roaldite (Fe<sub>4</sub>N) by DFT (r2SCAN) → lattice constant a 3.791 Å [measured: a = 3.8 Å (γ' (cubic))]
cubic double perovskite Ba<sub>2</sub>YbTaO<sub>6</sub> by DFT (r2SCAN) → calculated band gap 0.9 eV
PbCrO<sub>4</sub> (space group P2<sub>1</sub>/c) by vdW-DF2 → bulk modulus 43 GPa [measured: bulk modulus = 57 GPa (powder, 295 K, X-ray diffraction in a diamond cell)]
K<sub>2</sub>Zn(CN)<sub>4</sub> (space group Fd-3m) by revPBE → isotropic shear modulus 4.70 GPa, isotropic Young's modulus 12.6 GPa, isotropic Poisson's ratio 0.345, elastic constant C11 20.9 GPa, elastic constant C12 10.0 GPa, elastic constant C13 10.0 GPa
gillespite I (BaFeSi<sub>4</sub>O<sub>10</sub>) by PBE+U → spin moment of Fe 3.40 μB
pyrite-type NiS2 (space group Pa-3) by BLYP → calculated band gap 0.0 eV [measured: band gap = 0.5 eV (cubic pyrite, optical spectroscopy)]
La3CuGeSe7 (space group P63) by r2SCANh → calculated least direct gap 2.25 eV [measured: band gap = 2.0 eV (hexagonal, approximate value)]
corundum-type Ti2O3 (space group R-3c) by BLYP → volume 11 Å³ per atom [measured: volume = 10.53 Å³/atom (diffraction)]
orthorhombic PdSe<sub>2</sub>, r2SCAN-optimized structure by QSGW with the vertex → calculated least direct gap 1.48 eV
Zr<sub>2</sub>Ga (space group I4/mcm) by rVV10 → net moment 0.0 μB per atom
half-Heusler LiCdP (space group F-43m) by revPBE+D3 → volume 18 Å³ per atom
Ag<sub>2</sub>MoI<sub>4</sub>O<sub>14</sub> (space group C2/c) by optB88-vdW → calculated band gap 1.7 eV
Na<sub>2</sub>SO<sub>4</sub>-V by DFT-PBE → volume 13 Å³ per atom [measured: volume = 12.67 Å³/atom (diffraction)]
D022 TiAl<sub>3</sub> by HSE06+D3 → energy of formation -0.4 eV per atom [measured: formation enthalpy = -149.6 kJ/mol (from fcc Al and alpha-Ti)]
zinc-blende CdS by DFT (r2SCAN) → longitudinal speed of sound 4.21 km/s, transverse speed of sound 1.92 km/s, Debye temperature 216 K [measured: CdS (P63mc): longitudinal speed of sound = 4.5 km/s (single crystal, 300 K, piezoelectrically active mode); CdS (hexagonal, class 6mm, P63mc): transverse speed of sound = 1800 m/s (piezoelectrically stiffened shear mode v4D); CdS (wurtzite, P63mc): Debye temperature = 220 K]
CrCl3 (space group C2/m) by BLYP (remark: it relaxed far from the starting structure) → volume 44 Å³ per atom [measured: CrCl3 (P3212): volume = 22.60 Å³/atom (diffraction)]
α-BeH2 (space group Ibam) by vdW-DF-cx → isotropic shear modulus 26.2 GPa, isotropic Young's modulus 58.9 GPa, isotropic Poisson's ratio 0.126, elastic constant C11 52.1 GPa, elastic constant C12 1.5 GPa, elastic constant C13 2.4 GPa
BiO(IO<sub>3</sub>) (space group Pca2<sub>1</sub>) by AM05 → calculated band gap 2.4 eV [measured: optical gap = 3.13 eV (orthorhombic, powder, indirect, Tauc plot, UV-vis diffuse reflectance)]
GaCl<sub>3</sub> (space group C2/m) by DFT (r2SCAN) → volume 31 Å³ per atom [measured: volume = 29.31 Å³/atom (diffraction)]
La<sub>4</sub>Ni<sub>3</sub>O<sub>10</sub> (space group Cmce) by r2SCAN+rVV10 → lattice constant a 5.390 Å, lattice constant b 27.774 Å, lattice constant c 5.475 Å [measured: a = 5.413, b = 27.96, c = 5.462 Å (diffraction, on the paper's own axes)]
cubic CsSnCl<sub>3</sub> by vdW-DF-cx → energy of formation -1.6 eV per atom
TlBiS<sub>2</sub> (space group R-3m) by DFT (r2SCAN) → volume 27 Å³ per atom [measured: volume = 26.59 Å³/atom (295 K, diffraction)]
orthorhombic CuTe by rVV10 → energy of formation 0.0 eV per atom [measured: formation enthalpy = -23.5 kJ/mol (give or take 0.016, at 298 K, from the electromotive force of cells)]
Cr<sub>23</sub>C<sub>6</sub> (space group Fm-3m) by SCAN → volume 10 Å³ per atom [measured: volume = 10.41 Å³/atom (diffraction)]